Calculations on Ba$_{4}$CaS$_{5}$ (I4/mmm) with PBEsol yield an elastic Debye temperature of 272.1 K.

Calculations on InYO2 (P63/mmc) with HSE06 (remark: without LO-TO splitting) yield a highest zone-center phonon of 569 cm⁻¹.

Calculations on Be$_{3}$Zn$_{2}$SeTe$_{4}$ (R3m) (-1.5% [11$\bar{2}$0] uniaxial strain) with PET-MAD-S 1.6 (machine-learned potential) yield a volume of 23.6 Å³ per atom.

Calculations on Al4PAs2Sb (P-42m) with HSE06 yield a calculated smallest direct gap of 1.242 eV and a hole mass (harmonic mean over directions) of 0.262 m_e.

With PBEsol, we obtain for Al3BN2As2 (P3m1) (on the lattice of Al3BN2P2) (remark: without LO-TO splitting) a highest zone-center phonon of 910 cm⁻¹.

Calculations on Cr$_{6}$O (P$\bar{3}$1m) with r²SCAN yield a density of states within about 0.2 eV of the Fermi level of 1.005 states/eV per atom.

Calculations on Sn$_{3}$Se$_{4}$Te$_{2}$ (P$\bar{3}$m1) with HSE06 (remark: doubtful: it includes the strain energy of another functional's geometry) yield a formation energy of -0.26 eV per atom.

Calculations on Sn$_{2}$TeSe$_{4}$S$_{2}$ (C2) with r2SCAN+rVV10 yield a formation energy of -0.32 eV per atom.

Calculations on CsHO (Cmc21) (-1.5% biaxial strain in the (001) plane) with HSE06 yield a volume of 19.0 Å³ per atom.

Calculations on D019 MoIr$_{3}$ with r²SCAN yield a lattice constant a of 5.503 Å, a lattice constant c of 4.387 Å, a density of 19.41 g/cm³ and a mean distance to the nearest neighbour of 2.707 Å. As measured, MoIr3 (P63/mmc) has a = 5.487, c = 4.385 Å (polycrystal, X-ray powder diffraction).

Calculations on NiGe (nickel monogermanide) (P2$_{1}$3) with PBEsol yield a lowest optical phonon at the zone centre (negative if imaginary) of 81.88 cm⁻¹.

With r²SCAN, we obtain for Rb$_{2}$Na$_{3}$LiH$_{6}$ (C2) a hole mass (harmonic mean over directions) of 1.293 m_e and a highest zone-centre vibration of the computed cell of 1012 cm⁻¹.

Calculations on Zr$_{3}$RhSi$_{3}$Ge$_{2}$ (P$\bar{6}$2m) with HSE06 yield a calculated band gap of 0.00 eV.

Calculations on Mg$_{4}$Sn$_{3}$GeAs$_{8}$ (P1) with PET-OMAD-S (machine-learned potential) yield a formation energy of -0.26 eV per atom.

With PBEsol+DMFT, we obtain for MnPd$_{2}$PtO$_{6}$ (Cmmm) (+1.5% biaxial strain in (001), no Poisson relaxation) a largest lasting moment of a d shell in the paramagnet of 4.799 μB and a largest instantaneous moment of a d shell of 4.820 μB.

With PBEsol, we obtain for TaMoCo$_{2}$ (Cmmm) a density of states within about 0.2 eV of the Fermi level of 0.941 states/eV per atom, a mean Fermi velocity of 4.015 10⁵ m/s, a shear modulus (Hill average) of 84.39 GPa, a Young's modulus (Hill average) of 228.5 GPa, a Drude plasma energy (mean over directions) of 6.351 eV and a resistivity times mean free path, ρλ (mean over directions) of 6.064 10⁻¹⁶ Ω m².

With EAM (force field), we obtain for ZrTiPd (P4/nmm) (+1.6% biaxial strain in the (001) plane, other dimensions held) (remark: doubtful: it relaxed to a cell whose proportions differ from the given one's by over 8%; without LO-TO splitting) a highest zone-center phonon of 221 cm⁻¹.

With PBEsol, we obtain for BaTeI (Immm) a volume of 41.8 Å³ per atom.

Calculations on Cs$_{2}$CdSeS (Ima2) with MACE-MPA-0 (machine-learned potential) yield a bulk modulus of 19 GPa.

Calculations on BaSnSSe (Pmm2) with HSE06 yield a density of 4.783 g/cm³, a mean distance to the nearest neighbour of 2.897 Å, a lattice constant a of 4.334 Å, a lattice constant b of 6.124 Å, a lattice constant c of 4.802 Å and a mean distance from the Ba site to its 6 nearest neighbours of 3.201 Å.

Calculations on MgHfGeO5 (Cmc21) with HSE06 (remark: doubtful: it includes the strain energy of another functional's geometry) yield an energy of mixing from MgGe2O5 and MgHf2O5 in the Cmcm structure of 37.65 meV/atom.

With RPA@PBEsol, we obtain for Co$_{2}$NiFe$_{3}$ (C2/m) (remark: doubtful: it includes the strain energy of another functional's geometry) a formation energy of -0.04 eV per atom.

Calculations on Ga5PAsSb3 (R3m) with r²SCAN yield a volume of 25.9 Å³ per atom.

With HSE06, we obtain for LiCd2InTe3Se (Cm) a highest zone-centre vibration of the computed cell of 320.6 cm⁻¹ and an energy of mixing from LiCd2InTe4 and LiCd2InSe4 in the I-42m structure of 6.318 meV/atom.

Calculations on V$_{4}$SnN$_{2}$O (P$\bar{6}$m2) with HSE12s yield a calculated band gap of 0.00 eV.

Calculations on Pb$_{2}$ZnSeTe$_{2}$ (I$\bar{4}$m2) with PBEsol yield a hole mass (harmonic mean over directions) of 0.495 m_e.

Calculations on KBiS$_{2}$ (potassium bismuth disulfide) (R3m) (at 3 GPa) with MACE-MPA-0 (machine-learned potential) yield a volume of 26.4 Å³ per atom. In experiments on KBiS2 (R-3m) at ambient pressure, the volume is 27.18 Å³/atom (293 K, diffraction).

With TPSSh, we obtain for CsZnSb (R3m) a calculated band gap of 1.12 eV.

Calculations on Ag2HfCl2Br4 (C2/m) with HSE06+BSE yield a binding energy of the lowest direct exciton of 0.849 eV, an energy of the lowest bright exciton of 2.735 eV and a refractive index at 589 nm with excitons of 2.269.

With r2SCAN+D3(BJ)-ATM, we obtain for CaAl$_{2}$SiGeO$_{8}$ (P3) a calculated band gap of 5.02 eV.

With evGW0@r2SCAN, we obtain for TeS$_{2}$ (tellurium disulfide) (R$\bar{3}$m) a calculated band gap of 0.74 eV.

Calculations on TaRhNi (P6$_{3}$/mmc) with PET-OMat-S (machine-learned potential) yield an elastic constant C44 of 52.84 GPa, a Poisson's ratio (Hill average) of 0.371, a longitudinal speed of sound in a polycrystal of 4.968 km/s, a transverse speed of sound in a polycrystal of 2.247 km/s and an elastic Debye temperature of 311.9 K.